Computed values

Compound  Space group  Functional  Result  measured
ThB2O5  No. 150  PBE0  computed direct band gap 7.23 eV; computed SOC-corrected band gap 7.12 eV; theoretical density 7.71 g cm⁻³; decomposition energy ΔEd (compound minus competing phases) 53 meV atom⁻¹  ThB2O5 (monoclinic, C2/m): density 5.502 g/cm³ (calculated from lattice constants, X-ray)
NaPb2BiSe2S2  No. 166  r²SCAN+rVV10  computed direct band gap 0.99 eV  -
Sr4YBiSe4  I4/m  r²SCANh  computed direct band gap 1.87 eV; computed SOC-corrected band gap 1.33 eV; theoretical density 5.15 g cm⁻³; decomposition energy ΔEd (compound minus competing phases) 60 meV atom⁻¹  -
KMgZrF7  Cmcm  HSE06  computed direct band gap 8.38 eV  -
Sr2PN3  No. 64  HSE06  computed direct band gap 3.56 eV  -
zinc tin diphosphide (ZnSnP2)  No. 8  HSE06  computed direct band gap 1.12 eV  ZnSnP2 (I-42d): band gap 1.66 eV
ZnTeO4  No. 14  HSE06  computed direct band gap 2.70 eV; computed SOC-corrected band gap 2.71 eV; theoretical density 6.29 g cm⁻³; decomposition energy ΔEd (compound minus competing phases) -19 meV atom⁻¹  -
CeGaO3  R-3c  HSE06  computed direct band gap 3.69 eV; theoretical density 7.38 g cm⁻³; decomposition energy ΔEd (compound minus competing phases) 9 meV atom⁻¹  CeGaO3 (perovskite): density 7.333 g/cm³ (from unit-cell volume)
Rb2WS4  P21/m  HSE06+D3  computed direct band gap 2.94 eV; computed SOC-corrected band gap 2.90 eV; theoretical density 3.98 g cm⁻³; decomposition energy ΔEd (compound minus competing phases) 11 meV atom⁻¹  -
La3TaSe3S4  No. 173  HSE06  computed direct band gap 2.02 eV  -
InGeAsO6  No. 149  HSE06  computed direct band gap 4.14 eV; computed SOC-corrected band gap 3.98 eV; theoretical density 6.33 g cm⁻³; decomposition energy ΔEd (compound minus competing phases) -9 meV atom⁻¹  -
aurous iodide (AuI)  No. 63  HSE06  computed direct band gap 1.05 eV  -
ordered Sr0.5Ca0.5WO4  No. 12  PBE0  computed direct band gap 7.34 eV; theoretical density 4.76 g cm⁻³; decomposition energy ΔEd (compound minus competing phases) 49 meV atom⁻¹  -
BaSrAl2Ge2N6  P21  HSE06  computed direct band gap 4.20 eV; computed SOC-corrected band gap 4.18 eV; theoretical density 5.26 g cm⁻³; decomposition energy ΔEd (compound minus competing phases) 18 meV atom⁻¹  -
KHf4Ta2N9  P-1  r2SCAN  computed direct band gap 2.93 eV  -
copper tungsten selenide (Cu2WSe4)  No. 121  HSE06  computed direct band gap 2.17 eV; computed SOC-corrected band gap 1.92 eV  -
MgCdAs4  Pc  r2SCAN  computed direct band gap 1.60 eV  -
InGaSeS2  No. 166  HSE06+D3  computed direct band gap 2.06 eV; computed SOC-corrected band gap 2.02 eV; theoretical density 4.79 g cm⁻³; decomposition energy ΔEd (compound minus competing phases) 21 meV atom⁻¹  -
tapiolite-(Mn) (manganese(II) tantalate)  -  r²SCANh  computed direct band gap 2.75 eV; computed SOC-corrected band gap 2.74 eV; theoretical density 8.07 g cm⁻³; decomposition energy ΔEd (compound minus competing phases) 9 meV atom⁻¹  MnTa2O6 (columbite, Pbcn): density 8.02 g/cm³ (X-ray density)
Ca6SnO8  No. 225  r²SCANh  computed direct band gap 4.76 eV; computed SOC-corrected band gap 4.75 eV; theoretical density 3.77 g cm⁻³; decomposition energy ΔEd (compound minus competing phases) 13 meV atom⁻¹  -
NaInSi2O6  No. 15  HSE06  computed direct band gap 5.70 eV; theoretical density 4.11 g cm⁻³; decomposition energy ΔEd (compound minus competing phases) -13 meV atom⁻¹  density 4.13 g/cm³ (pyroxene, calculated from X-ray cell)
GeSi2O6  No. 60  HSE06  computed direct band gap 5.99 eV  -
ordered Sr0.5Ca0.5UO4  No. 12  HSE06  computed direct band gap 3.72 eV  -
CaTa2O6  Pnma  r2SCAN  computed direct band gap 4.09 eV  -
niobia (Nb2O5)  No. 59  HSE06  computed direct band gap 4.41 eV  Nb2O5 (orthorhombic, Pbam): band gap 3.5 eV
ordered Hf0.5Zr0.5NI0.5Br0.5  No. 11  HSE06  computed direct band gap 2.83 eV  -
Ba6HfO8  Fm-3m  r2SCAN  computed direct band gap 2.82 eV  -
KSrTiTaN4  No. 129  HSE06  computed direct band gap 1.34 eV  -
Ag2GeS3  No. 9  HSE06  computed direct band gap 1.57 eV; computed SOC-corrected band gap 1.56 eV; theoretical density 4.71 g cm⁻³; decomposition energy ΔEd (compound minus competing phases) -4 meV atom⁻¹  Ag2GeS3 (Cmc21): smallest direct gap 2.13 eV (powder, UV-vis diffuse reflectance), band gap 1.98 eV (optical absorption edge); Ag2GeS3 (orthorhombic, Cmc21): density 4.828 g/cm³ (calculated from lattice parameters, X-ray)
In2(CN2)3  P312  r²SCANh  computed direct band gap 2.44 eV; theoretical density 3.78 g cm⁻³; decomposition energy ΔEd (compound minus competing phases) 25 meV atom⁻¹  -
Ca4(CN2)N2  No. 10  HSE06  computed direct band gap 2.72 eV; theoretical density 2.64 g cm⁻³; decomposition energy ΔEd (compound minus competing phases) 19 meV atom⁻¹  -
CdBe2Se3  No. 43  HSE06  computed direct band gap 3.38 eV  -